1. Mg2CdHgTe4 (space group Pm): SevenNet-0 (machine-learned potential) V/N 37 Å3/atom
2. Hf4RuAlC2 (space group P-6m2): PET-OMat-S (machine-learned potential) bulk modulus B 152 GPa
3. GaAl3N2P2 (space group P3m1, No. 156): vdW-DF2 (remark: without LO-TO splitting) top zone-centre optical mode 658 1/cm
4. Co2AlRu3Cu2 (space group I4mm): optB86b-vdW density of electronic states g(E) within roughly 0.4 eV on either side of the Fermi level 1.123 states/eV per atom, spin polarization P close to the Fermi level -14.19 %, maximum atom-resolved spin moment 1.046 μB
5. Ca2Pt3Sn (space group R-3m, No. 166): r2SCAN ρλ along the c-axis 8.168 10⁻¹⁶ Ω m²
6. Mg3ZnO4 (space group P4/mmm, No. 123), uniaxial strain ∥ [100]: -3%: rigid-ion Morse (force field) V/N 9 Å3/atom
7. AuAl6Si2 (space group P-62m, No. 189): PBEsol calculated E_gap 0.0 eV
8. Sb2Se2BrCl (space group Cm, No. 8): BEEF-vdW V/N 32 Å3/atom
9. Ba2Sr2Bi2O (space group I4/mmm, No. 139): vdW-DF3-opt1 V/N 34 Å3/atom
10. LuAuO (space group P4/nmm, No. 129): MS0 V/N 17 Å3/atom
11. Al4AsSb3 (space group P3m1, No. 156): PET-OMat-S (machine-learned potential) V/N 29 Å3/atom
12. hexagonal LiO (space group P6_3/mmc, No. 194): DD-RSH-CAM calculated E_gap 7.0 eV [experiment: optical gap = 3.0 eV (powder, 295 K, UV/Vis diffuse reflectance)]
13. Ir2Cu2Rh (space group C2/m, No. 12): HSE06 (remark: without LO-TO splitting) top zone-centre optical mode 256 1/cm
14. SnHfSi2O8 (space group Cmmm, No. 65): SCAN calculated E_gap 3.6 eV
15. Pd4Cu2InSn (space group Cmmm, No. 65): r2SCAN calculated E_gap 0.0 eV
16. In5Sb3Se3 (space group Pmm2, No. 25): r2SCAN V/N 34 Å3/atom
17. CaZnOSe (space group P6_3mc, No. 186): PBEsol enthalpy of formation -1.8 eV/atom
18. TaAgCu2 (space group P4/mmm): PET-OMat-S (machine-learned potential) (remark: without LO-TO splitting) top zone-centre optical mode 204 1/cm
19. Sc2SnSe4 (space group C2/m, No. 12): r2SCAN (remark: without LO-TO splitting) top zone-centre optical mode 273 1/cm
20. Pd3Zn (space group I4/mmm, No. 139): LDA V/N 14 Å3/atom
21. Al5As3Sb2 (space group Imm2, No. 44), (001) plane strained biaxially by +3%: r2SCAN lowest optical phonon frequency at Γ (imaginary shown as negative) 67.27 1/cm, average lattice thermal conductivity at 300 K 33.06 W m⁻¹ K⁻¹, directionally averaged lattice thermal conductivity at 300 K without isotope scattering 33.78 W m⁻¹ K⁻¹
22. Hf2ScCu3Al6 (space group C2/m, No. 12): PBEsol V/N 16 Å3/atom
23. VHf2MoC4 (space group Pmmm, No. 47): HSE06 density of electronic states g(E) within roughly 0.2 eV on either side of the Fermi level 0.337 states/eV per atom
24. Fe2AlGa3O8 (space group R-3m, No. 166): LDA (remark: not the ground state) magnetic moment 0.6 Bohr magnetons per atom
25. Ta2VCo3 (space group R-3m): PBEsol enthalpy of formation -0.3 eV/atom
26. BiSbF6 (space group Amm2): r2SCAN orientationally averaged electronic relative permittivity ε_r,∞ 3.340, isotropically averaged refractive index n(λ → ∞) 1.828
27. SrCaTi2SnO8 (space group Cm): HSE06 calculated E_gap 4.7 eV
28. TiMoInC (space group P-6m2, No. 187): PET-OMAD-S (machine-learned potential) enthalpy of formation -0.5 eV/atom
29. AcInS2 (space group P2_1/m, No. 11): MACE-MPA-0+D3(BJ) (machine-learned potential) (remark: doubtful: it relaxed to a cell whose proportions differ from the given one's by over 8%) Voigt–Reuss–Hill shear modulus 27.04 GPa, aggregate Young's modulus Y (VRH) 70.95 GPa, polycrystalline shear wave velocity 1.989 km s⁻¹, Debye characteristic temperature from elastic data 227.6 K
30. Co2Si (space group P-62m): HSE06 (remark: without LO-TO splitting) top zone-centre optical mode 521 1/cm
31. InAlPSb (space group R3m, No. 160), uniaxial ε_[1-100] = +2.4%, ε_⊥ = 0: PBEsol energy relative to the unstrained structure 4.281 meV atom⁻¹, uniaxial stress σ (positive in tension) 2.177 GPa
32. Cd3N2 (space group R-3c, No. 167): SevenNet-0 (machine-learned potential) enthalpy of formation 0.5 eV/atom [experiment: Cd3N2 (Sc2O3 type, Ia-3): formation enthalpy = 38.6 kcal/mol, or 0.335 eV/atom (298 K)]